Simulation summary

r²SCAN+U run on CaCu3Ti4O12 (Im-3) finished: K_0 = 227 GPa; vs expt.: bulk modulus 212 GPa (powder, energy-dispersive X-ray diffraction to 46 GPa at room temperature)
DFT-r2SCAN run on Al1 Sb1 Te1 Zn1 (Pmn2_1, no. 31) finished: K_0 = 52 GPa